formula & symmetry & case & functional & remark & result & measured \\
\hline
potassium hydrogen difluoride (KHF2) & No. 166 & - & r2SCAN+D4 & - & static dielectric constant κ 5 & - \\
K3La3S3Te2Se & No. 8 & - & BEEF-vdW & - & E_form -1.8 eV/atom & - \\
Mg2V4CN & P-3m1 & - & HSE12s & - & mean atomic volume 13 Å³ per atom & - \\
silicon carbide (SiC) & No. 156 & -1.5% biaxial strain in the (11-20) plane & DFT-r2SCAN & without LO-TO splitting & top zone-centre optical mode 977 cm^-1 & unstrained SiC (3-layer polytype, F-43m): highest zone-centre phonon 795 cm⁻¹ (Raman) \\